DFT results

Q: What does PBE give for MnRu2Co (No. 44)?
A: The electronic density of states near the Fermi level (within about 0.2 eV) is 1.186 states/eV per atom, the mean Fermi speed is 2.598 10⁵ m/s, the spin polarisation of the electronic states near the Fermi level is 4.14 % and the maximum local spin moment is 2.687 μ_B.

Q: What does PBE+D3(BJ) give for vanadium(IV) selenide (VSe2) (No. 166) (in the TaSe2 lattice)?
A: The ρλ along the c-axis is 328.8 10⁻¹⁶ Ω m².

Task: estimate the revTPSS result for TiVW2N2 (No. 20).
Answer: calculated electronic band gap 0.0 eV

Task: estimate the PBE result for tetragonal lead titanium oxide (No. 99) (biaxially strained by +1% in the (001) plane).
Answer: a-axis lattice constant 3.880 Å, c-axis lattice parameter 4.656 Å, ρ_calc 7.179 g/cm^3, average nearest-neighbor distance ⟨d_NN⟩ 1.997 Å, d_min(Pb–first shell) 2.493 Å and maximum distance from Pb to its first-shell neighbors 2.493 Å
In the lab, unstrained PbTiO3 (P4mm) shows a density of 7.9 g/cm³ (single crystal). In the lab, unstrained PbTiO3 (tetragonal perovskite, P4mm) shows a = 3.899, c = 4.153 Å.

Task: estimate the r2SCAN+D3(BJ) result for BaMgS2 (No. 166).
Answer: directionally averaged hole effective mass (harmonic mean) 0.497 m_0

Q: What does PBE+D3(BJ) give for 1T-titanium(IV) telluride (No. 164) (P = 4 GPa)?
A: The volume per atom is 23 Å3/atom.
Experimentally, TiTe2 (P-3m1) at ambient pressure has a volume of 26.76 Å³/atom (diffraction).

Task: estimate the PBEsol result for tungsten trisulphide (WS3) (No. 74) (biaxially strained by +1% in the (010) plane).
Answer: electronic density of states near the Fermi level (within about 0.2 eV) 0.571 states/eV per atom, strain energy 1.944 meV/atom and average in-plane normal stress (+ tensile, − compressive) 1.859 GPa

Task: estimate the PBEsol result for Sc2Ga2YN5 (No. 119).
Answer: volume per atom 14 Å3/atom

Task: estimate the GFN1-xTB (tight binding) result for Ag2BrI (No. 12) (shear strain of +1.2% between the [010] and [100] directions).
Answer: effective mass of electrons 0.42 m_0

Q: What does PBE give for PtSi2C2Sn (No. 44) (under uniaxial strain of +1% in the [100] direction)?
A: The maximum distance from Pt to its first-shell neighbors is 2.388 Å and the mean lateral strain ε_lat is -0.160 %.

Task: estimate the revPBE result for WMo3N4 (P-3m1) (-0.75% uniaxial strain along [0001]).
Answer: calculated electronic band gap 0.0 eV

Q: What does PBE give for BST 50/50 (BaSrTi2O6) (No. 225) (biaxially strained by +3% in the (111) plane)?
A: The volume per atom is 13 Å3/atom.